Computed values

DFT-PBEsol run on CoMgTi4O8 (F-43m) finished: mass per unit volume = 4.521 g cm⁻³, average nearest-neighbor distance = 1.965 Å, lattice parameter a = 8.395 Å, average distance from the Ti site to its 6 nearest neighbors = 2.028 Å
DFT-PBEsol run on tetragonal SrMn2BiO6 (I4mm), spins alternating (101) planes finished: mass per unit volume = 7.365 g cm⁻³, average nearest-neighbor distance = 2.005 Å
DFT (LDA) run on PdAuSn8 (C222) finished: mass per unit volume = 8.847 g cm⁻³, average nearest-neighbor distance = 2.770 Å, lattice parameter a = 6.399 Å, unit cell dimension b = 11.43 Å, c-axis lattice parameter = 6.433 Å, average distance from the Pd site to its 8 nearest neighbors = 2.764 Å
DFT-PBEsol run on Fe5Co3 (Im-3m), +0.8% biaxial strain in the (001) plane finished: mass per unit volume = 8.540 g cm⁻³, average nearest-neighbor distance = 2.433 Å, min. Fe–1NN distance = 2.433 Å, distance from Fe to its farthest first-shell neighbor = 2.433 Å, lattice strain Δd/d0 of the (001) planes = -0.841 %
DFT-PBE run on orthorhombic Sr2ZrTiO6 (Pmm2) finished: mass per unit volume = 4.999 g cm⁻³, average nearest-neighbor distance = 2.094 Å, lattice parameter a = 4.060 Å, unit cell dimension b = 8.034 Å, c-axis lattice parameter = 4.179 Å, average distance from the Sr site to its 4 nearest neighbors = 2.686 Å
PBE+D3(BJ) run on trigonal VReS3Te (P3m1) finished: mass per unit volume = 6.796 g cm⁻³, average nearest-neighbor distance = 2.419 Å, lattice parameter a = 3.290 Å, c-axis lattice parameter = 12.02 Å, average distance from the V site to its 6 nearest neighbors = 2.503 Å
PBE+D3(BJ) run on hexagonal Re2SSe3 (P-6m2) finished: mass per unit volume = 9.689 g cm⁻³, average nearest-neighbor distance = 2.483 Å, lattice parameter a = 3.163 Å, c-axis lattice parameter = 25.37 Å, average distance from the Re site to its 6 nearest neighbors = 2.501 Å
DFT-PBE run on cuprostibite (Cu2Sb) finished: mass per unit volume = 8.300 g cm⁻³, average nearest-neighbor distance = 2.608 Å, lattice parameter a = 4.033 Å, c-axis lattice parameter = 6.123 Å, mean radius of the first coordination shell around the copper site = 2.720 Å [experiment: density = 8.42 g/cm³ (cuprostibite, calculated from cell, natural mineral, X-ray), a = 3.992, c = 6.091 Å (tetragonal)]
DFT-PBEsol run on hexagonal NbTiAlC (P63mc) finished: mass per unit volume = 5.370 g cm⁻³, average nearest-neighbor distance = 2.302 Å
DFT-PBE run on tetragonal RhCu2 (I4/mmm) finished: mass per unit volume = 9.939 g cm⁻³, average nearest-neighbor distance = 2.583 Å, lattice parameter a = 2.655 Å, c-axis lattice parameter = 10.90 Å, average distance from the Rh site to its 12 nearest neighbors = 2.647 Å
DFT-PBEsol run on orthorhombic GeSc2SeTe3 (Imm2) finished: mass per unit volume = 5.515 g cm⁻³, average nearest-neighbor distance = 2.796 Å, lattice parameter a = 5.712 Å, unit cell dimension b = 5.734 Å, c-axis lattice parameter = 11.48 Å, average distance from the Sc site to its 6 nearest neighbors = 2.850 Å
rev-vdW-DF2 run on monoclinic NiPS3 (C2/m) finished: mass per unit volume = 3.407 g cm⁻³, average nearest-neighbor distance = 2.124 Å, lattice parameter a = 5.785 Å, unit cell dimension b = 10.02 Å, c-axis lattice parameter = 6.532 Å, lattice parameter β (conventional cell) = 107.0 deg [experiment: a = 5.811, b = 10.089, c = 6.628 Å (monoclinic layered, on the paper's own axes)]
DFT-PBEsol run on Co2Pd2SiGe (P-6m2) (remark: not the ground state) finished: mass per unit volume = 9.433 g cm⁻³, average nearest-neighbor distance = 2.429 Å, lattice parameter a = 4.113 Å, c-axis lattice parameter = 5.185 Å, average distance from the Pd site to its 11 nearest neighbors = 2.595 Å
PBE+D3(BJ) run on tetragonal AgBiO2 (P4mm) finished: mass per unit volume = 9.562 g cm⁻³, average nearest-neighbor distance = 2.290 Å, lattice parameter a = 4.073 Å, c-axis lattice parameter = 3.652 Å, average distance from the Bi site to its 4 nearest neighbors = 2.271 Å
DFT-PBE run on trigonal ZrGe2SiO8 (P3) finished: mass per unit volume = 2.718 g cm⁻³, average nearest-neighbor distance = 1.718 Å, lattice parameter a = 5.402 Å, c-axis lattice parameter = 9.493 Å, average distance from the Zr site to its 4 nearest neighbors = 1.956 Å
DFT-PBEsol run on BaCaTi2O6 (P4/mmm), P4/mmm order with 33% unlike pairs finished: mass per unit volume = 5.105 g cm⁻³, average nearest-neighbor distance = 2.100 Å
DFT-PBEsol run on ZrNbO4 (P-4m2) finished: mass per unit volume = 6.431 g cm⁻³, average nearest-neighbor distance = 2.058 Å, lattice parameter a = 3.559 Å, c-axis lattice parameter = 5.060 Å, average distance from the Nb site to its 4 nearest neighbors = 2.042 Å
PBE+D3(BJ) run on trigonal CuBi2AlSe5 (P3m1) finished: mass per unit volume = 7.013 g cm⁻³, average nearest-neighbor distance = 2.662 Å, lattice parameter a = 3.968 Å, c-axis lattice parameter = 15.69 Å, average distance from the Al site to its 6 nearest neighbors = 2.668 Å
DFT-PBE run on cubic V6OsGe (Pm-3), +1.5% uniaxial strain along [110] finished: mass per unit volume = 8.627 g cm⁻³, average nearest-neighbor distance = 2.435 Å, min. Ge–1NN distance = 2.669 Å, distance from Ge to its farthest first-shell neighbor = 2.705 Å, mean transverse strain ε_trans = -0.458 %
DFT-PBE run on tetragonal Nb2S5 (I4/mmm) finished: mass per unit volume = 2.377 g cm⁻³, average nearest-neighbor distance = 2.334 Å, lattice parameter a = 6.492 Å, c-axis lattice parameter = 11.47 Å, average distance from the S site to its 2 nearest neighbors = 2.352 Å
DFT-PBE run on orthorhombic Ta2AuLi (Pmmm) finished: mass per unit volume = 13.98 g cm⁻³, average nearest-neighbor distance = 2.738 Å, lattice parameter a = 2.871 Å, unit cell dimension b = 4.235 Å, c-axis lattice parameter = 5.526 Å, average distance from the Li site to its 12 nearest neighbors = 2.869 Å
DFT-PBE run on wurtzite GaP finished: mass per unit volume = 4.002 g cm⁻³, average nearest-neighbor distance = 2.382 Å, lattice parameter a = 3.884 Å, c-axis lattice parameter = 6.397 Å, average distance from the Ga site to its 4 nearest neighbors = 2.385 Å [experiment: GaP (P63mc): a = 3.842, c = 6.335 Å (nanostructure, synchrotron X-ray diffraction); GaP (zinc blende, F-43m): density = 4.138 g/cm³]
DFT-PBEsol run on Al2GaP3 (Imm2) finished: mass per unit volume = 2.945 g cm⁻³, average nearest-neighbor distance = 2.362 Å, lattice parameter a = 3.861 Å, unit cell dimension b = 11.59 Å, c-axis lattice parameter = 5.460 Å, average distance from the Al site to its 4 nearest neighbors = 2.366 Å
DFT-PBEsol run on tetragonal ZrGeO4 (P-4m2) finished: mass per unit volume = 5.980 g cm⁻³, average nearest-neighbor distance = 1.948 Å, lattice parameter a = 3.431 Å, c-axis lattice parameter = 5.375 Å, average distance from the Ge site to its 4 nearest neighbors = 1.916 Å